First-principles data

GaAuPtLi (F-43m) | DFT-PBE | V/N: 16 Å³/atom
Ba2ZrTiO6 (Fm-3m), +0.5% biaxial strain in the (001) plane | DFT-PBEsol (remark: doubtful) | reciprocal of the direction-averaged inverse hole effective mass: 1.208 m₀
zinc telluride (ZnTe) (P6_3mc), started as P63mc (form 2) | AM05 | ΔE relative to P63mc (form 1): 0.72 meV/atom
rhombohedral antimony (R-3m) | DFT (r2SCAN) | V/N: 31 Å³/atom [lab value: volume = 30.14 Å³/atom (diffraction)]
Cu (Fm-3m), -1% biaxial strain in the (001) plane | DFT-PBEsol | volumetric mass density: 9.413 g/cm3 | average distance from each atom to its closest neighbor: 2.490 angstrom | shortest Cu–neighbor distance in the first coordination shell: 2.490 angstrom | maximum first-shell Cu–neighbour separation r_max: 2.523 angstrom [lab value: unstrained Cu (fcc, Fm-3m): density = 8.92 g/cm³ (298 K)]
HgGeO3 (R32) | WC | V/N: 12 Å³/atom
In6SbAs5 (P3m1) | B3LYP (remark: doubtful: the run may have ended in a false, metastable or unconverged electronic or spin state) | calculated bandgap: 0.6 eV
WSSe (P-6m2) | GFN1-xTB (tight binding) | softest optical mode frequency at q = 0 (negative if unstable): 16.21 cm^-1
CoPtSi2 (Pm), at 3 GPa | DFT (LDA) | average DOS within approximately ±0.4 eV of the Fermi level: 0.256 states/eV per atom
CoZnO2 (P3m1), spins alternating (10-10) planes | DFT-PBEsol | V/N: 11 Å³/atom
GaScY2N4 (P4mm) | r2SCAN0 | calculated minimum vertical band gap: 2.411 eV
SrCaPbTiO6 (I-4), -1.5% biaxial strain in the (001) plane | hybrid DFT (HSE06) | calculated minimum vertical band gap: 3.211 eV
TaTiPb2O6 (P4/mmm), +1.6% uniaxial strain along [110] | DFT-PBE | calculated bandgap: 0.0 eV
Ti2SnPb3O9 (P-3m1) | DFT-PBE (remark: doubtful) | volumetric mass density: 8.281 g/cm3 | c: 7.028 angstrom | mean distance between the tin site and the 6 closest atoms: 2.073 angstrom
fcc cobalt | DFT-PBEsol | bulk modulus B_0: 243 GPa [lab value: bulk modulus = 187 GPa (fcc)]
GaInPSb (Pmm2), +0.8% biaxial strain in the (010) plane | DFT-PBEsol | V/N: 27 Å³/atom